Simulation summary

Q: What does DFT (LDA) give for AlB₇N₈ (No. 8)?
A: The calculated smallest direct gap is 1.983 eV.

Task: estimate the MACE-MPA-0 (machine-learned potential) result for N₂S₂SiV₂ (No. 187) (biaxially strained by -0.8% in the (0001) plane).
Answer: energy relative to the unstrained cell 1.761 meV/atom and mean in-plane stress, positive in tension -3.093 GPa

Q: What does DFT-PBE give for the yttrium scandium aluminum nitride YSc₄Al₂N₇ (No. 107)?
A: The lattice constant a is 3.197 Å, the lattice constant c is 31.17 Å, the density is 4.386 g/cm³, the mean distance to the nearest neighbour is 2.110 Å, the shortest distance from N to its first shell of neighbours is 2.009 Å and the longest distance from N to its first shell of neighbours is 2.465 Å.

Task: estimate the DFT-r2SCAN result for a 2D form of BiSb₃Te₆.
Answer: calculated band gap 1.0 eV

Task: estimate the DFT-r2SCAN result for Ge₄S₂SeTe (No. 6) (remark: doubtful: it includes the strain energy of another functional's geometry).
Answer: formation energy -0.2 eV per atom

Task: estimate the DFT-PBEsol result for the magnesium mercury oxide Mg₅HgO₆ (No. 10) (remark: doubtful: it includes the strain energy of another functional's geometry).
Answer: formation energy -2.3 eV per atom

Task: estimate the rev-vdW-DF2 result for the tin zinc sulfide SnZnS₂ (No. 6) (biaxially strained by -3% in the (010) plane).
Answer: volume 24 Å³ per atom

Task: estimate the DFT (LDA) result for ruthenium metal (biaxially strained by +1% in the (0001) plane).
Answer: density of states within about 0.2 eV of the Fermi level 0.804 states/eV per atom, mean Fermi velocity 6.507 10⁵ m/s, energy relative to the unstrained cell 6.155 meV/atom and mean in-plane stress, positive in tension 7.228 GPa

Task: estimate the DFT-PBEsol result for a 2D form of SeTeV (biaxial in-plane strain ε = -1%).
Answer: electron affinity 5.2 eV

Q: What does DFT-r2SCAN give for Ca2ZrSnO6 (I4/m)?
A: The calculated smallest direct gap is 4.968 eV.

In the lab, Ba2PbO4 (I4/mmm) shows a volume of 17.44 Å³/atom (diffraction).
Task: estimate the PW91 result for Ruddlesden-Popper barium orthoplumbate (No. 139).
Answer: volume 19 Å³ per atom

Q: What does rev-vdW-DF2 give for AuFeOS (R3m) (+2.4% biaxial strain in the (0001) plane)?
A: The net magnetic moment is 0.5 μB per atom.